Crystal  Symmetry  System  Functional  Result  experiment
cubic MgO  Fm-3m, No. 225  -  r2SCAN  calculated smallest direct gap 5.728 eV  band gap = 7.8 eV (magnesia)
PtIrGeSi  Pmn21  -  LDA (VWN)  density of states within about 0.2 eV of the Fermi level 0.144 states/eV per atom  -
rhombohedral Al4AsIn4P4Sb3  R3m, No. 160  +0.5% biaxial strain in the (0001) plane  PBE  lowest optical phonon at the zone centre (negative if imaginary) 47.51 cm⁻¹  -
chalcopyrite CuGaSe2  I-42d, No. 122  -  LDA  volume 20.9 Å³/atom  volume = 21.76 Å³/atom (293 K, diffraction)
monoclinic Cd4S3Te  Cm, No. 8  at 4 GPa  PBE  lattice constant a 15.54 Å; lattice constant b 4.228 Å; lattice constant c 7.253 Å; density 5.289 g/cm³; mean distance to the nearest neighbour 2.548 Å; mean distance from the Cd site to its 4 nearest neighbours 2.587 Å  -
orthorhombic AsGaInP  Pmm2, No. 25  -  PET-MAD-S 1.6 (machine-learned potential)  formation energy -0.40 eV/atom  -
monoclinic N4NbTa2Ti  P2/m, No. 10  at 6 GPa  PBE  density of states within about 0.2 eV of the Fermi level 0.431 states/eV per atom  -
trigonal Hg4S3Te3Zn2  P3m1, No. 156  -  PBEsol  formation energy -0.23 eV/atom  -